r²SCAN gives Bi1 F7 Ra2 (Cm) a formation energy of -3.47 eV atom⁻¹.

GGA-PBEsol predicts that C4 Mo1 Re1 Sc2 (P-6m2) has a formation energy of -0.43 eV atom⁻¹.

HSE gives Sc2 Te3 (R-3c) a formation energy of -1.41 eV atom⁻¹.

r²SCAN+rVV10 predicts that P4 Si2 W1 (P63/mmc) has a formation energy of -0.30 eV atom⁻¹.

r²SCAN predicts that chalcopyrite MgSiSb2 has a formation energy of -0.12 eV atom⁻¹.

r²SCAN gives O5 Ta2 (C2/c) a formation energy of -3.09 eV atom⁻¹. In the lab, O5 Ta2 (phase not stated) shows a formation enthalpy of -2027 kJ/mol.

r²SCAN predicts that Ni6Ga2B (Fm-3m) has a formation energy of -0.31 eV atom⁻¹.

r²SCAN+rVV10 predicts that V4WRu3 (Im-3m) has a formation energy of -0.28 eV atom⁻¹.

r²SCAN+rVV10 gives Al2 Na1 Si2 (P-3m1) a formation energy of 0.03 eV atom⁻¹.

r²SCAN predicts that As1 Ca3 Li1 O6 (R-3c) has a formation energy of -2.64 eV atom⁻¹.

vdW-DF-cx predicts that S2 Sn2 Ta1 (R3m) has a formation energy of -0.71 eV atom⁻¹.

r²SCAN+rVV10 predicts that Ba2CaLaSb3 (P3c1) has a formation energy of -1.34 eV atom⁻¹.

r²SCAN+rVV10 predicts that CsZr2Se4 (P21/m) has a formation energy of -1.66 eV atom⁻¹.

r²SCAN gives K1 Mo1 O6 V1 (Cc) a formation energy of -2.33 eV atom⁻¹.

r²SCAN predicts that Cs2 O13 Se3 Y2 (C2/c) has a formation energy of -1.78 eV atom⁻¹.

r²SCAN gives Al1 B4 Tm1 (Pbam) a formation energy of -0.57 eV atom⁻¹.

r²SCAN+rVV10 predicts that Cu2 I4 Te1 Zr1 (I4/m) has a formation energy of -0.51 eV atom⁻¹.

r²SCAN+rVV10 gives S1 Si1 Th1 (I4/mmm) a formation energy of -1.52 eV atom⁻¹.

r²SCAN+D4 gives Br4 O1 W1 (I4) a formation energy of -1.00 eV atom⁻¹. In the lab, it shows a formation enthalpy of -130.1 kcal/mol (298 K).

r²SCAN gives In1 Sc2 Tc1 (Fm-3m) a formation energy of -0.37 eV atom⁻¹.

r²SCAN gives ZrV2H3 (R-3m) a formation energy of -0.35 eV atom⁻¹.

r²SCAN gives Cd1 Sb1 (Immm) a formation energy of 0.04 eV atom⁻¹. As measured, Cd1 Sb1 (Pbca) has a formation enthalpy of -0.0746 eV/atom (298 K).

rev-vdW-DF2 gives Bi1 I1 Te1 (R-3m) a formation energy of -0.35 eV atom⁻¹. Experimentally, Bi1 I1 Te1 (P3m1) has a formation enthalpy of -82.58 kJ/mol (298 K, EMF data of Aliev and Babanly 2008).

r²SCAN predicts that Cd1 K1 Tl1 (Imma) has a formation energy of -0.11 eV atom⁻¹.